First-principles data

formula; space group; system; method; formation enthalpy [eV per atom]; experimental value
Mn3AuO6; P2/m; -; r2SCAN+U; -1.6; -
rhombohedral CaC6; -; -; r2SCAN; -0.1; -
tetragonal ScPdCuAu; P4/nmm, no. 129; -; r2SCAN; -0.6; -
monoclinic Au2ReCl6; P21/c, no. 14; -; r2SCAN+rVV10; -0.6; -
cubic NiHg4; Im-3m, no. 229; NM calculation; r2SCAN+rVV10; 0.0; NiHg4 (Im-3m): formation enthalpy = -2.4 kcal/mol
chalcopyrite CuGaS2; I-42d; -; r2SCAN; -0.7; -
orthorhombic Cs4CoO2Te; Immm, no. 71; -; r2SCAN+rVV10; -1.2; -
BaRuOsO6; P312; -; r2SCAN; -1.7; -
AgNiOsO4; P2/m; -; r2SCAN+U; -0.9; -
HfMoO4(TeO3); R3; -; r2SCAN+D4; -2.3; -
tetragonal TiTa2Ir5; P4/mmm, no. 123; -; PBE; -0.6; -
Cs4Sn3Br12; R3m; -; r2SCAN+rVV10; -1.4; -
Ta5MoAu2; P-4m2; -; r2SCAN+rVV10; 0.0; -
cubic potassium tantalate; -; -; r2SCAN+rVV10; -3.0; formation enthalpy = -1408 kJ/mol (perovskite, powder, calorimetry)
monoclinic Ba2Ta4Se5S3; Cm, no. 8; -; r2SCAN+rVV10; -1.4; -
rhombohedral La9Ni2As8; R-3m, no. 166; -; r2SCAN; -1.6; -